First-principles data

Q: What does PBEsol give for rhodium substituting for indium in hexagonal InGaO3 [P63/mmc] (substituted fraction x = 1/6)?
A: The substitution energy is 2.21 eV.

Task: estimate the HSE06 result for the (100) facet of In4GaAs2Sb3 [Imm2] (6.7 Å slab).
Answer: calculated bandgap energy 0.70 eV

Q: What does HSE06 give for the (100) facet of Co3Ga2Ge2 [Immm] (5.8 Å slab)?
A: The electronic DOS in a window of about ±0.2 eV centered on the Fermi energy is 0.442 states/eV per atom.

Q: What does HSE06 give for bromine substituting for selenium (5-fold site) in IrIn6Se2S [P1] (substituted fraction x = 1/6) (remark: doubtful: it includes the strain energy of another functional's geometry)?
A: The substitution energy is -0.59 eV.

Task: estimate the HISS result for the (11-20) facet of PtNi2Cu3 [P3m1] (6.5 Å slab) (remark: doubtful).
Answer: work function 4.51 eV

Q: What does PBEsol+DMFT give for BaMnP [P4/nmm]?
A: The largest lasting magnetic moment of any d shell in the paramagnetic regime is 1.622 Bohr magnetons and the largest instantaneous d-shell moment m_inst is 2.437 Bohr magnetons.

Task: estimate the PBEsol result for the (11-20) facet of Mg4Ag3Sn [R-3m] (11.8 Å slab).
Answer: surface energy 0.77 J/m²

Task: estimate the PET-OMat-S (machine-learned potential) result for V3Mo2Ru [P4/mmm].
Answer: E_form -0.20 eV/atom

Task: estimate the PBEsol result for the (001) facet of AgS2 [Pa-3] (9.2 Å slab).
Answer: work function 5.11 eV

Q: What does PBEsol give for Heusler TiCo2Al [Fm-3m]?
A: The electronic DOS in a window of about ±0.4 eV centered on the Fermi energy is 0.581 states/eV per atom, the spin polarisation of the electronic states near the Fermi level is 38.13 % and the maximum local spin moment is 0.567 Bohr magnetons.
As measured, it has an ordered moment of 0.35 μB (for Co).

Q: What does PBEsol give for the (100) facet of TaNb8 [I4/mmm] (9.8 Å slab)?
A: The work function is 3.71 eV.

Q: What does r²SCAN give for germanium substituting for antimony (site 1 of 3) in Ga7As4Sb3 [P1] (substituted fraction x = 1/6) (remark: doubtful)?
A: The substitution energy is 0.62 eV.

Task: estimate the HSE06 result for a (110)-cut slab of ZrTiPd2 (slab thickness of about 13 Å, indexed in the ordered cell, Pd atoms nearest the surface replaced with Zn).
Answer: electronic DOS in a window of about ±0.2 eV centered on the Fermi energy 0.497 states/eV per atom, spin polarisation of the electronic states near the Fermi level -7.70 % and maximum local spin moment 1.426 Bohr magnetons

Task: estimate the r²SCAN result for gold substituting for iridium (site 1 of 3) in La2Ir4NiGe3 [P-4m2] (substituted fraction x = 1/12).
Answer: unit-cell edge length a 4.217 Å, unit-cell edge length c 10.37 Å, mean distance between the dopant and its 4 nearest neighbours 2.608 Å and relative change in volume per atom 0.868 %

Task: estimate the PET-OMAD-S (machine-learned potential) result for Cl substituting for Se (site 1 of 2) in Sc8As3PSe4 [R-3m] (1 in 8).
Answer: substitution energy 0.52 eV

Task: estimate the PBEsol result for a neutral Al-on-Ga antisite in Fe5GaAl2 [I4/mmm] (32-atom cell).
Answer: electronic DOS in a window of about ±0.4 eV centered on the Fermi energy 1.017 states/eV per atom, spin polarisation of the electronic states near the Fermi level -28.26 %, total spin moment ms of the cell 18.3 Bohr magnetons and maximum local spin moment 2.202 Bohr magnetons

Q: What does CAM-B3LYP give for a neutral gallium vacancy (site 5 of 8) in Ga8Te3Se3S2 [Cm] (simulation box of 32 atoms) (remark: doubtful)?
A: The total spin moment ms of the cell is 0.500 Bohr magnetons and the maximum local spin moment is 0.204 Bohr magnetons.

Q: What does HSE06 give for a neutral Co vacancy (site 2 of 2) in Co3CuAl4 [P4/mmm] (32-atom cell)?
A: The electronic DOS in a window of about ±0.4 eV centered on the Fermi energy is 0.230 states/eV per atom.

Task: estimate the rVV10+SOC result for a nanosheet of UO2F2 [R-3m] (4L).
Answer: energy of cleavage 0.27 J/m²

Q: What does TM give for the (110) facet of CoNi4 [I4/m] (11.6 Å slab)?
A: The net magnetic moment μ is 0.91 μB per atom.

Q: What does SevenNet-0 (machine-learned potential) give for a neutral Cu interstitial in Tl2O [R-3m] (24-atom cell, O-rich) (remark: doubtful: it includes the strain energy of another functional's geometry)?
A: The formation energy is 0.91 eV.

Task: estimate the HSE06 result for NiPd7Cu2 [Amm2] (remark: doubtful).
Answer: E_form -0.16 eV/atom

Task: estimate the r2SCAN+D3(BJ) result for a sheet of ZrSnSe4 [P21/m] (2 layers).
Answer: effective mass of electrons 0.66 m_0

Q: What does LDA give for Si substituting for As in CuAsSe [Pnma] (1 in 8)?
A: The electronic DOS in a window of about ±0.4 eV centered on the Fermi energy is 0.202 states/eV per atom.

Q: What does r2SCAN+D3(BJ) give for hafnium substituting for scandium in ScZr4In [C2/m] (substituted fraction x = 1/6)?
A: The electronic DOS in a window of about ±0.4 eV centered on the Fermi energy is 1.077 states/eV per atom.

Task: estimate the PBEsol result for the (100) facet of BiTeS2O [P4/nmm] (11.8 Å slab).
Answer: electronic DOS in a window of about ±0.2 eV centered on the Fermi energy 0.246 states/eV per atom

Task: estimate the PBEsol result for the (10-10) facet of RuIr3 [P63/mmc] (9.4 Å slab).
Answer: surface energy 2.97 J/m²

Task: estimate the vdW-DF3-opt1 result for the (001) surface of V2CuGa [P21/m] (8.3 Å film).
Answer: electronic DOS in a window of about ±0.2 eV centered on the Fermi energy 0.810 states/eV per atom

Task: estimate the r2SCAN+SOC result for arsenic substituting for antimony in In3AlP2Sb2 [Cmm2] (substituted fraction x = 1/8) (remark: doubtful: it includes the strain energy of another functional's geometry).
Answer: substitution energy -0.55 eV

Task: estimate the SevenNet-l3i5+D3(BJ) (machine-learned potential) result for a neutral arsenic vacancy (site 2 of 3) in GaAl6P4As3 [R3m] (42 atoms per supercell, pure elements as reference).
Answer: formation energy 3.53 eV

Q: What does HSEsol give for the (010) surface of Li2Ba2ThS5 [C2/m] (8.4 Å film)?
A: The calculated minimum direct band gap is 3.098 eV.

Task: estimate the rigid-ion Morse (force field) result for Sr2SiO4 [P21/m].
Answer: arithmetic mean of the Voigt and Reuss shear moduli 17.35 GPa, isotropic Young's modulus in the Voigt–Reuss–Hill (VRH) scheme 46.51 GPa, ν (Hill average) 0.341, longitudinal wave velocity of the polycrystalline aggregate 4.213 km/s, transverse sound velocity vt of the polycrystalline aggregate 2.072 km/s and Debye temperature (elastic) 276.7 K